Calculated properties

PdCu<sub>4</sub>Sb [F-43m, cubic] (at 8 GPa) was studied in GGA-PBEsol (remark: without LO-TO splitting), where its highest optical phonon frequency at Γ equals 370 cm⁻¹.
Within HSE, Nb5Ge [Cmmm] is found to have a DOS near E<sub>F</sub> (about ±0.4 eV) of 0.630 states/eV per atom, a G<sub>VRH</sub> of 59.48 GPa, a Young's modulus (Voigt–Reuss–Hill average) of 161.2 GPa, a highest Γ-point phonon frequency of the simulation cell of 255.1 cm⁻¹, a polycrystalline Poisson's ratio ν (Hill average) of 0.355 and a polycrystalline longitudinal sound velocity of 5.547 km/s.
Fe2Pt [Cmmm] was studied in WC, where its net magnetization equals 1.94 μ_B/atom.
Mg<sub>3</sub>ZnO<sub>4</sub> [P3m1, trigonal] (+1% uniaxial strain along [0001]) was studied in GGA-PBEsol, where its elastic strain energy equals 0.495 meV per atom and its σ (uniaxial, tension positive) equals 1.598 GPa.
Pt<sub>5</sub>AgP [P4/mmm, tetragonal] was studied in GGA-PBEsol, where its theoretical band-gap energy equals 0.00 eV.
Within r²SCAN, MnFePtGa [F-43m, cubic] (on the lattice of MnFeNiGa) is found to have a DOS near E<sub>F</sub> (about ±0.2 eV) of 0.568 states/eV per atom, a ⟨v<sub>F</sub>⟩ of 2.267 10⁵ m/s, a spin polarization near the Fermi level of 56.21 % and a largest atomic spin magnetic moment of 3.122 μ_B.
Pt<sub>3</sub>CuAl<sub>2</sub> [P3m1, trigonal] was studied in HSE, where its C<sub>33</sub> equals 299.0 GPa, its C<sub>44</sub> equals 34.46 GPa, its polycrystalline Poisson's ratio ν (Hill average) equals 0.369, its polycrystalline longitudinal sound velocity equals 4.197 km/s, its S-wave velocity of the polycrystalline material equals 1.911 km/s and its elastic Debye temperature θ<sub>D</sub> equals 261.8 K.
In experiments on LiBO2 (P21/c), the optical gap is 7.56 eV (vacuum-UV transmission cutoff). lithium metaborate [Cc, monoclinic] was studied in M11, where its theoretical smallest valence-to-conduction band gap at the same k-point equals 12.39 eV.